formula & space group & system & method & remark & result & experimental value \\
\hline
Rb₃Sb₂Br₉ & P-3m1, #164 & - & revTPSS & - & calculated min. direct gap 2.01 eV & optical gap = 2.48 eV (at an unstated temperature) \\
Sb₂TeSe₂ & R-3m, #166 & free carriers (electrons) & HSE06+SOC & - & thermoelectric power (TEP) at 900 K with doping of 1e+18 per cubic centimetre -134 uV/K & - \\
LaTeF & P63/mmc & - & HSE06+SOC & - & thermopower S (undoped, a direction, 600 K) -209 uV/K; Seebeck coefficient Sc of the undoped material at 600 K -791 uV/K & - \\
PuBr3-type DyCl₃ (010) covered by rhombohedral Bi₂Te₂S (0001) & - & - & r²SCAN+rVV10 with HSE06 band edges & 4f levels left out; this method missed its lab check & conduction band offset (Bi₂Te₂S relative to DyCl₃) -1.63 eV & - \\
InIrF₆ (indium iridium fluoride) & C2/m, #12 & Ir-193 Moessbauer spectrometry & r²SCAN+rVV10 & - & quadrupole splitting (QS) at the Ir site 1.40 mm/s; EFG tensor eigenvalue Vzz for Ir 8.87 ×10²¹ V/m²; EFG asymmetry (Ir) 0.38 & - \\
amorphous iron-cobalt-boron alloy (58 at.% Fe, 21 at.% Co and 21 at.% B) & - & - & r2SCAN meta-GGA & a learned potential made the glass & Young modulus 174.041 GPa & - \\
CrRh & Cmmm & - & r²SCAN+SOC & - & magnetocrystalline anisotropy constant 0.27 MJ/m³; E_MAE 0.046 meV per magnetic atom & - \\
PtTe₅ (platinum telluride) & C2/m, #12 & - & r²SCAN+rVV10 & - & EFG tensor eigenvalue Vzz for Pt -3.92 ×10²¹ V/m²; EFG asymmetry (Pt) 0.50 & - \\
intermetallic Ti₄Co₃Cu & Pmmm, #47 & - & r²SCAN+SOC & - & magnetocrystalline anisotropy constant 0.014 MJ/m³; E_MAE 0.0031 meV per magnetic atom & - \\
Bi₄SnS₇ (bismuth tin sulfide) & P-3m1, #164 & free carriers (electrons) & HSE06+SOC & - & peak relaxation-time-normalized power factor at 300 K 2.4 ×10¹⁰ W/(m K² s); peak relaxation-time-normalized power factor at 600 K 5.1 ×10¹⁰ W/(m K² s); peak relaxation-time-normalized power factor at 900 K 8.7 ×10¹⁰ W/(m K² s) & - \\
SrMg2O3 & Immm & - & r2SCAN meta-GGA & - & polaron mass for holes 3.2 m_0 & - \\
KLiHg2I6 & R-3 & - & r²SCAN+rVV10 & - & EFG asymmetry (Hg) 0.00; abs(CQ) for Hg 487 MHz; highest-frequency Hg NQR line 243 MHz & - \\
HgCoC₂O₆ & R-3, #148 & - & r²SCAN+U & - & EFG tensor eigenvalue Vzz for C 3.29 ×10²¹ V/m² & - \\
Ga₂CrVO₆ (gallium chromium vanadium oxide) & R3, #146 & - & r²SCAN+SOC & - & magnetocrystalline anisotropy constant -0.21 MJ/m³; E_MAE -0.063 meV per magnetic atom & - \\
barium hexathiodiphosphate(IV) & P2₁/c, #14 & holes in the valence band & HSE06+SOC & - & peak relaxation-time-normalized power factor at 900 K 27 ×10¹⁰ W/(m K² s) & - \\
Na2PtH6 & Fm-3m & - & r2SCAN meta-GGA & - & polaron mass for holes 3.9 m_0 & - \\
Nb2Ir2In & P4/mbm & - & r2SCAN meta-GGA & - & EFG tensor eigenvalue Vzz for Ir -10.3 ×10²¹ V/m²; EFG asymmetry (Ir) 0.76 & - \\
Ba3Pd7Pt2 & R-3m & - & r2SCAN meta-GGA & - & EFG tensor eigenvalue Vzz for Pt -9.57 ×10²¹ V/m²; EFG asymmetry (Pt) 0.00 & - \\
Ti₀.₉B₀.₁O₁.₁₉N₀.₅₁/4H-SiC & - & - & r2SCAN meta-GGA & a learned potential made the glass & gate dielectric density 3.442 g/cc; ion-clamped dielectric constant of the insulator 5.868 & - \\
CaLaIrGe₂ (calcium lanthanum iridium germanide) & C2/m, #12 & - & r2SCAN meta-GGA & - & EFG tensor eigenvalue Vzz for Ir 40.4 ×10²¹ V/m²; EFG asymmetry (Ir) 0.21; abs(CQ) for Ir 798 MHz; highest-frequency Ir NQR line 402 MHz & - \\
hafnium titanate & P2/c, #13 & interstitial H (Hᵢ) & DD-RSH-CAM & - & trap depth Ec − Et (0/+) 1.42 eV; trap depth Ec − Et (-/0) 0.65 eV & - \\
C4H8ClN & P21/c & - & r²SCAN+rVV10 & - & mean atoms-in-molecules (AIM) charge on C 0.02 e & - \\
2H-moly disulfide & P6₃/mmc, #194 & Ge substitutional on Mo (GeMo) & DD-RSH-CAM & further charges may be stable & trap level Et − Ev (-/0) 0.28 eV; trap depth Ec − Et (-/0) 1.07 eV; trap level Et − Ev (2-/-) 0.87 eV; trap depth Ec − Et (2-/-) 0.48 eV & - \\
B-ditantalum pentoxide & C2/c, #15 & interstitial Fe (Feᵢ), Δμ at the growth limit of lowest defect ΔHf & r²SCAN with HSE06 band edges & further charges may be stable & defect formation energy at mid-gap -1.49 eV & - \\